How well do first-principles methods describe Ba6Mn5O16 (Cmce)?

Volume
- calculated, r2SCAN+rVV10: 13.68 Å³/atom
- calculated, r2SCAN+U: 13.99 Å³/atom
- expt.: 13.88 Å³/atom (diffraction)